First-principles data

crystal; space group; case; functional; remark; result; measured
LaRuIrP2; I-4m2; -; DFT (PBEsol); -; "C33 132.9 GPa; C44 23.78 GPa; Drude plasma energy ħω_p averaged over directions 3.852 eV; ħω_p,ab 3.632 eV; ω_p ∥ c 4.258 eV; product of resistivity and electron mean free path, averaged over directions 17.48 10⁻¹⁶ Ω m²"; -
Fr2K4I4BrCl; Cm; -; DFT (PBEsol); doubtful; orientationally averaged effective hole mass (harmonic average) 1.675 m0; -
KFeO3; R3; -; HSE06 hybrid DFT; -; magnetic moment 0.00 μ_B/atom; -
VRh; Cmmm; -; HSE06 hybrid DFT; -; lowest Γ-point phonon frequency excluding acoustic modes (imaginary reported as negative) 154.9 cm-1; -
CoCu2; P-3m1; -; r2SCAN meta-GGA; -; V/N 11.3 Å³ per atom; -
Ba2OsBiO6; R-3; at 1.5 gigapascals; HISS; not the ground state; magnetic moment 0.30 μ_B/atom; -
La3YAl4S12; Pm; -; r2SCAN meta-GGA; doubtful; electron effective mass 1.12 m0; -
Cd4Hg2S4TeSe; P1; +1.5% (001) biaxial strain; r2SCAN meta-GGA; -; V/N 28.0 Å³ per atom; -
ZnInGaTe2S2; P1; -; r2SCAN meta-GGA; -; static relative permittivity 10.7; -
SrMgZn2Ge2; P-3m1; -1.6% (0001) biaxial strain; HSE06 hybrid DFT; -; lowest Γ-point phonon frequency excluding acoustic modes (imaginary reported as negative) 54.86 cm-1; -
LaRuSn; P4/nmm; -; DFT (PBEsol); -; "DOS within ~0.2 eV of E_F 0.974 states/eV per atom; Hill shear modulus 27.34 GPa; Young's modulus (Voigt–Reuss–Hill average) 73.05 GPa; C11 137.1 GPa; C12 69.02 GPa; C13 39.09 GPa"; -
rhombohedral barium titanate; -; uniaxial strain ∥ [1-100]: -1.6%; DFT (PBEsol); without LO-TO splitting; highest optical phonon frequency at Γ 516 cm-1; unstrained BaTiO3 (R3m): highest zone-centre phonon = 522 cm⁻¹ (single crystal, Raman scattering)